PBEsol+D3(BJ) run on ordered Mg₀.₁₂₅Cd₀.₈₇₅S (P3m1), mercury-for-cadmium substitution (site 2 of 3), 1 of 14 replaced (remark: doubtful: it includes the strain energy of another functional's geometry) finished: ΔE_sub = 0.83 eV
DFT-r2SCAN run on La2Zr3Zn2 (R3m), (11-20) surface, 5.1 Å film finished: surface energy γ = 1.13 J/m²
DFT-PBEsol run on Li2ZrF6 (P-31m), (11-20) surface, 7.5 Å film finished: surface energy γ = 0.86 J/m²
DFT-HSE06 run on KClF2 (R-3m) finished: formation energy from the elements = -1.70 eV/atom
DFT-HSE06 run on La₂Au₃AgSi₄ (P4̄m2), indium-for-gold substitution (5-fold site), 1 of 12 replaced finished: density of states within about 0.4 eV of the Fermi energy = 0.246 states/eV per atom
DFT-r2SCAN run on D0c Pt₃Al finished: average volume per atom = 14.8 Å3/atom
DFT-r2SCAN run on TaNb₄CN₄(110) (I4mm), 6.6 Å thick film finished: average distance from each atom to its closest neighbor = 2.121 Å, film thickness t from the outermost nuclear positions = 4.819 Å, minimum interatomic distance = 2.023 Å
PET-OMat-S (machine-learned potential) run on ordered Cd₀.₇₅Zn₀.₂₅Te₀.₅Se₀.₅ (C2) finished: average volume per atom = 31.2 Å3/atom
PBEsol+DMFT run on Ti2CF2 (P-3m1), sheet, 2 layers finished: largest paramagnetic-state d-shell local moment at long times = 0.129 μ_B, largest instantaneous d-shell magnetic moment = 1.474 μ_B, quasiparticle mass enhancement = 1.202
SCAN+rVV10 run on Pt₅Zn₂Al (Pbam) finished: density of states within about 0.4 eV of the Fermi energy = 0.366 states/eV per atom
HSE06+D3 run on ordered Hf₀.₅Zr₀.₅S₂ (C2/m), nanosheet, 1 layer thick finished: electron affinity (EA) = 5.02 eV
DFT-r2SCAN run on ordered InP₀.₄As₀.₂Sb₀.₄ (I4̄m2), lead-for-indium substitution (next to 2 P and 2 Sb), 1 of 25 replaced (remark: doubtful: the k-mesh, or the interpolation on it, may be too coarse) finished: ΔE_sub = 1.13 eV
rVV10 run on AuI (gold(I) iodide) (C2/m) finished: average volume per atom = 35.8 Å3/atom; vs observed: AuI (P42/ncm): volume 32.48 Å³/atom (diffraction)
DFT-PBEsol run on SrPt₄Ga₂(001) (P4₂/mnm), 8.0 Å thick film (remark: doubtful) finished: density of states within about 0.2 eV of the Fermi energy = 0.399 states/eV per atom
vdW-DF3-opt1 run on Se (selenium) (Pm3̄m), (111) surface, 16.1 Å thick film finished: WF = 5.26 eV; vs observed: Se (gray, P3121): work function 5.9 eV (listed as electronic, not thermal, work function)
r²SCAN+D3(BJ) run on ordered CaZnSi₀.₅Ge₀.₅(112̄0) (P6̄m2), 8.4 Å thick film finished: electron affinity (EA) = 3.31 eV
HISS+SOC run on Ti2RuAl3 (P63/mmc), (10-10) surface, 4.4 Å film (remark: doubtful: it includes the strain energy of another functional's geometry) finished: surface energy γ = 1.82 J/m²
DFT-r2SCAN run on double perovskite strontium aluminum niobate, gallium-for-aluminum substitution, 1 of 4 replaced finished: unit-cell parameter a = 7.813 Å, mean distance between the dopant and its 6 nearest neighbours = 1.954 Å, change in cell volume per atom = 1.003 %
r²SCAN+rVV10 run on TiPt2Se3Te3 (P3m1), Br substituting for Te (site 3 of 3), 1 in 12 (remark: doubtful: it includes the strain energy of another functional's geometry) finished: ΔE_sub = 0.08 eV
DFT-PBEsol run on Pt₇Cu₅ (C2/m) finished: Debye temperature from elastic constants = 281.1 K
r²SCAN+SOC run on Ba₃Ag₂Sn₂ (C2/m) finished: density of states within about 0.2 eV of the Fermi energy = 0.568 states/eV per atom
DFT-r2SCAN run on In₃NP₂ (I4̄m2), gallium-for-indium substitution (next to 2 N and 2 P), 1 of 15 replaced finished: ΔE_sub = -0.24 eV
DFT (LDA) run on W₃Cr(110) (Fm3̄m), 4.4 Å thick film (remark: doubtful) finished: density of states within about 0.2 eV of the Fermi energy = 1.032 states/eV per atom
DFT-HSE06 run on Cd₂Zn₅S₆Te (R3m), neutral interstitial hydrogen atom, supercell size: 42 atoms (remark: doubtful: the run may have ended in a false, metastable or unconverged electronic or spin state) finished: computed width of the largest electronic gap close to EF = 0.404 eV